Simulation summary

Within SevenNet-l3i5+D3(BJ) (machine-learned potential), HgMg$_3$Te$_4$ (#38) is found to have a V/N of 33.6 Å3/atom.
Within r2SCAN+rVV10, Na3HCl2 (P-3m1) (remark: doubtful) is found to have an electron band mass of 0.73 m_e.
Within mBEEF, Ca2TiPbO6 (Fm-3m) is found to have a hole eff. mass (directional harmonic avg.) of 1.251 m_e.
Within r2SCAN+D3(BJ)-ATM+SOC, NbPd (#123) is found to have a N(E) within ~0.4 eV of E$_F$ of 0.726 states/eV per atom.
Within PBEsol, AlIn$_2$N$_3$ (#44) is found to have a bulk modulus B of 155 GPa.
Within LDA, IInSe (#12) (remark: doubtful: it relaxed to a cell whose proportions differ from the given one's by over 8%) is found to have a hole eff. mass (directional harmonic avg.) of 0.464 m_e, a G$_{VRH}$ of 8.60 GPa, a Young's modulus (Voigt–Reuss–Hill average) of 22.70 GPa and a VRH Poisson's ratio of 0.320.
Al$_6$CuNi$_5$ (#71) was studied in r2SCAN, where its polycrystalline longitudinal elastic wave velocity v$_l$ equals 6.931 km s⁻¹, its S-wave velocity of the polycrystalline material equals 3.946 km s⁻¹ and its θ$_D$^el equals 542.9 K.
AlSb (#194) ((0001) biaxial strain, ε = +1%) was studied in WC, where its N(E) within ~0.2 eV of E$_F$ equals 0.377 states/eV per atom and its mean Fermi velocity ⟨v$_F$⟩ equals 8.174 10⁵ m/s.
Ga$_4$HgP$_4$Se (#160) ((0001) biaxial strain, ε = -0.75%) was studied in PBEsol, where its elastic strain energy equals 1.227 meV atom⁻¹ and its mean in-plane stress σ$_∥$ (positive = tensile) equals -1.233 GPa.
Within PBEsol, MoRhTa$_2$ (#123) is found to have a V/N of 16.0 Å3/atom.
AlHf$_2$Ti (#225) was studied in PET-OMat-S (machine-learned potential), where its bulk modulus B equals 102 GPa.
Within MACE-MPA-0 (machine-learned potential), Ga5P4Sb (Cm) is found to have a G$_{VRH}$ of 38.49 GPa, a Young's modulus (Voigt–Reuss–Hill average) of 97.86 GPa, a VRH Poisson's ratio of 0.271, an empirical-model Hv of 5.811 GPa, a polycrystalline longitudinal elastic wave velocity v$_l$ of 5.278 km s⁻¹ and a S-wave velocity of the polycrystalline material of 2.956 km s⁻¹.
Within PBEsol+D3(BJ), Ga$_2$STe (#186) (+2.4% (0001) biaxial strain, out-of-plane dimension fixed) is found to have an elastic strain energy of 9.195 meV atom⁻¹ and a mean in-plane stress σ$_∥$ (positive = tensile) of 2.351 GPa.
Within PBEsol, Na2LiVS2Se2 (P2) is found to have a V/N of 35.6 Å3/atom.
Within AM05, TaZr2MoP4 (Pmm2) is found to have a V/N of 16.4 Å3/atom.
Within HSE12s, CuPSnTe (#160) is found to have a N(E) within ~0.2 eV of E$_F$ of 0.116 states/eV per atom.
CaCu$_2$Ga$_2$Sc (#164) was studied in LDA, where its N(E) within ~0.2 eV of E$_F$ equals 0.461 states/eV per atom.
Ca2ZrMnO6 (Fm-3m) (on the lattice of Sr2ZrMnO6) was studied in PBEsol (remark: without LO-TO splitting), where its maximum zone-center phonon frequency (no LO-TO splitting) equals 827 cm⁻¹.
Within PBEsol, Ge$_2$PbSi$_2$ (#160) is found to have a V/N of 24.7 Å3/atom.
Within r2SCAN+D3(BJ), Ga$_2$PoS$_4$ (#87) is found to have a frequency of the lowest Γ-point optical mode (negative values denote imaginary frequencies) of 97.59 cm⁻¹, a relative permittivity ε$_r$ (electronic contribution, averaged over directions) of 6.898, a long-wavelength refractive index n$_∞$ averaged over polarisation directions of 2.626 and a birefringence (n$_e$ − n$_o$) of -0.346.
Within r2SCAN+rVV10, GeSb2Te4 (R3m) (+2% biaxial strain in the (0001) plane) is found to have a perpendicular strain ε$_⊥$ along the (0001) normal of -1.700 %.
As$_2$Cs$_2$Cu$_3$K (#166) was studied in HSE06, where its V/N equals 30.2 Å3/atom.
Within HSE06, Cd$_2$S$_2$Te$_3$Zn$_3$ (#160) is found to have a calculated band gap of 0.95 eV.
Within HSE06+BSE, HfO$_4$Zr (#65) (+1.5% (100) biaxial strain, out-of-plane dimension fixed) is found to have a lowest direct exciton binding energy of 0.438 eV and a refractive index at λ = 589 nm from the Bethe–Salpeter equation of 2.218.
GeNi$_2$SiTi$_2$ (#160) (same cell size and shape as Ti$_2$Pt$_2$GeSi) was studied in PBEsol (remark: without LO-TO splitting), where its maximum zone-center phonon frequency (no LO-TO splitting) equals 274 cm⁻¹.
Within r2SCAN+rVV10, RhSn2 (Fm-3m) (-1% biaxial strain in the (001) plane) is found to have a V/N of 21.0 Å3/atom. In the lab, unstrained RhSn2 (I4/mcm) shows a volume of 19.37 Å³/atom (diffraction).
Within r2SCAN, CdGaSbTe (R3m) is found to have a frequency of the lowest Γ-point optical mode (negative values denote imaginary frequencies) of 35.60 cm⁻¹.
Within LDA, Bi$_2$Ga$_3$InP$_2$ (#38) is found to have a calculated band gap of 0.00 eV.
Within AM05, CuPdTi$_2$ (#123) (same cell size and shape as Sc$_2$PdCu) is found to have a N(E) within ~0.2 eV of E$_F$ of 1.605 states/eV per atom, a mean Fermi velocity ⟨v$_F$⟩ of 1.968 10⁵ m/s and a largest on-site spin moment of 0.001 Bohr magnetons.
C$_2$Hf (#191) was studied in rev-vdW-DF2, where its V/N equals 9.6 Å3/atom.
Within HSE06, Tl2AsPF8 (C2) is found to have a calculated band gap of 5.08 eV.
AlAuCuZn (#216) was studied in r2SCAN+rVV10, where its V/N equals 14.1 Å3/atom.